Simulation summary

Formula	Symmetry	experiment	Theory	Result
Tl2Si2O7	No. 12	-	DFT-HSE06	theoretical Eg (direct) 3.17 eV; theoretical band gap including spin-orbit coupling 2.58 eV
Fe3GaO6	No. 33	-	DFT-HSE06	theoretical Eg (direct) 3.43 eV
Li2BiIO5	No. 19	-	DFT-r2SCAN	theoretical Eg (direct) 3.12 eV
Mo2SiO6	No. 14	-	DFT-r2SCAN	theoretical Eg (direct) 0.40 eV
FeAlRh2O6	No. 187	-	r2SCAN+U	theoretical Eg (direct) 1.06 eV
GaTiAsO6	No. 150	-	r2SCAN+rVV10	theoretical Eg (direct) 3.08 eV
SrLaFe3O7	No. 4	-	DFT-HSE06	theoretical Eg (direct) 4.27 eV; theoretical density 4.76 g/cm³
Li2CuVO4	No. 33	-	r2SCAN+U	theoretical Eg (direct) 1.47 eV
LiCa2Mn2P3	No. 194	-	DFT-HSE06	theoretical Eg (direct) 1.70 eV
VSb2Se7	No. 2	-	HSE06+D3	theoretical Eg (direct) 0.98 eV; theoretical density 5.23 g/cm³
Zr2GeN4	No. 62	-	DFT-r2SCAN	theoretical Eg (direct) 2.11 eV
ZnO2	No. 205	-	DFT-r2SCAN	theoretical Eg (direct) 3.02 eV
YSiBO5	No. 15	-	DFT-r2SCAN	theoretical Eg (direct) 6.63 eV
GaAl2MoTe6	No. 1	-	r2SCAN+rVV10	theoretical Eg (direct) 0.67 eV
Ba3Sr6La6Al6Re4O35	No. 71	-	DFT-HSE06	theoretical Eg (direct) 2.45 eV; theoretical density 7.03 g/cm³; energy relative to competing phases 51 meV/atom
ZrO2	No. 85	ZrO2 (monoclinic, P21/c): smallest direct gap 5.3 eV (electron energy loss spectroscopy)	DFT-HSE06	theoretical Eg (direct) 5.22 eV